Computed values

formula & space group & case & method & remark & result & experiment \\
\hline
In3GaN4 & Amm2 & - & PBEsol & doubtful & Θ$_{D}$ (elastic) 405.3 K & - \\
BaSrO2 & R-3m & P2/m order & SevenNet-0 (machine-learned potential) & - & energy relative to the R$\bar{3}$m ordering 0.000 meV atom⁻¹ & - \\
orthorhombic Co$_{2}$Hf$_{3}$Si$_{3}$ & Cmcm & +1% biaxial strain in the (001) plane & PET-MAD-S 1.6 (machine-learned potential) & - & atomic volume 15 Å^3/atom & - \\
ZrSe2 & - & sheet & GFN1-xTB (tight binding) & - & calculated band gap E$_{g}$ 0.7 eV & - \\
beta-lithium antimonide & - & +2.4% biaxial strain in the (111) plane, other dimensions held & PBE & - & mean nearest-neighbour distance 2.833 Å; smallest first-neighbour distance of lithium 2.830 Å; distance from Li to its farthest first-shell neighbor 2.899 Å & - \\
Sb2SSeTe & R3m, no. 160 & - & PBE0 & doubtful: the step to a band edge, which was taken from another method's bands, may not hold here & calculated band gap E$_{g}$ 0.8 eV & - \\
LaYAl2O6 & R32 & +2% uniaxial strain along [0001], other dimensions held & PET-MAD-S 1.6 (machine-learned potential) & - & E$_{strained}$ − E$_{unstrained}$ 4.893 meV atom⁻¹; uniaxial tensile stress (negative in compression) 7.285 GPa & - \\
rhombohedral Ta$_{2}$LiNaO$_{6}$ & R32 & - & PBE & - & formation enthalpy -2.7 eV atom⁻¹ & - \\
tetragonal InNiCo$_{2}$ & I4/mmm & +1.2% biaxial strain in the (001) plane & PBE & - & net spin moment 0.8 μ_B/atom & - \\
SnSiS2Se2 & - & sheet, on the lattice of SnGeS2Se2 & r2SCAN & doubtful & conduction band minimum below the vacuum level 5.9 eV & - \\
orthorhombic TiZrHf$_{3}$N$_{5}$ & Imm2 & - & SevenNet-l3i5 (machine-learned potential) & without LO-TO splitting & highest optical phonon frequency at Γ 532 cm^-1 & - \\
Sr2ZrSnO6 & I4/m & +0.75% biaxial strain in the (100) plane & PBEsol & doubtful & hole effective mass m$_{h}$* harmonically averaged over directions 2.442 m_0 & - \\
niobium diselenide & - & isolated sheet, on the lattice of MoSe2 & PBE & - & N(E) within ~0.2 eV of E$_{F}$ 1.030 states/eV per atom & - \\
hexagonal Cr$_{2}$VBa$_{3}$O$_{9}$ & P6$_{3}$/mmc & - & r2SCAN & - & largest on-site spin moment 2.470 μ_B & - \\
antimony telluride & - & isolated sheet, -1% biaxial strain in its plane & PET-OMat-S (machine-learned potential) & without LO-TO splitting & highest optical phonon frequency at Γ 174 cm^-1 & - \\
MoSSe & - & isolated sheet & PBE & without LO-TO splitting & highest optical phonon frequency at Γ 429 cm^-1 & - \\
rhombohedral Al$_{2}$BaB$_{2}$O$_{7}$ & R32 & +1.5% biaxial strain in the (0001) plane & CHGNet 0.3.0 (machine-learned potential) & - & E$_{strained}$ − E$_{unstrained}$ 2.373 meV atom⁻¹; average in-plane normal stress (+ tensile, − compressive) 1.591 GPa & - \\
cubic perovskite cesium germanium iodide & - & - & r2SCAN & - & lowest ω$_{opt}$(Γ) (< 0 if imaginary) -93.00 cm^-1 & - \\
alpha-tin monoxide & - & started as P4/nmm & rev-vdW-DF2 & - & atomic volume 18 Å^3/atom & volume 17.48 Å³/atom (diffraction) \\
monoclinic Al$_{3}$Ga$_{3}$P$_{2}$N$_{4}$ & Cm & - & HSE06@PBE & - & calculated band gap E$_{g}$ 3.4 eV & - \\
CdHg2ZnS4 & Amm2 & +4.5% biaxial strain in the (100) plane, other dimensions held & PBEsol & - & E$_{strained}$ − E$_{unstrained}$ 38.51 meV atom⁻¹; average in-plane normal stress (+ tensile, − compressive) 5.396 GPa & - \\
hexagonal ScMg$_{4}$Ca & P$\bar{6}$m2 & - & PBE & - & N(E) within ~0.4 eV of E$_{F}$ 0.941 states/eV per atom & - \\
TiW & Cmmm & +2% biaxial strain in the (001) plane, other dimensions held & EAM (force field) & without LO-TO splitting & highest optical phonon frequency at Γ 268 cm^-1 & - \\
tetragonal IrCo & P4mm & - & PBE & - & atomic volume 13 Å^3/atom & - \\
trigonal InYN$_{2}$ & P3m1 & - & HSE06 & - & calculated band gap E$_{g}$ 2.3 eV & - \\
rhombohedral Pb$_{2}$CGe & R3m & - & PBE & - & lowest ω$_{opt}$(Γ) (< 0 if imaginary) 40.03 cm^-1 & - \\
tetragonal CdSbAlS$_{4}$ & I$\bar{4}$ & at 4.5 GPa & PBEsol & - & unit-cell parameter a 5.358 Å; lattice parameter c 10.54 Å; density ρ 4.275 g/cm3; mean nearest-neighbour distance 2.334 Å; smallest first-neighbour distance of sulfur 2.244 Å; distance from S to its farthest first-shell neighbor 2.620 Å & - \\
trigonal AlGaAs$_{2}$ & P3m1 & - & PBEsol & - & atomic volume 23 Å^3/atom & - \\
TaNbRu5Co & Immm & -3% uniaxial strain along [100] & PBEsol & - & N(E) within ~0.2 eV of E$_{F}$ 1.126 states/eV per atom & - \\
OsPt2 & Immm & - & PET-OMat-S (machine-learned potential) & - & bulk elastic modulus 283 GPa & - \\
tetragonal In$_{6}$P$_{3}$As$_{2}$Sb & P$\bar{4}$m2 & at 4 GPa & PET-OMAD-S (machine-learned potential) & - & atomic volume 26 Å^3/atom & - \\
Fe5CoSe6 & P-3m1 & - & PBE & - & formation enthalpy -0.1 eV atom⁻¹ & - \\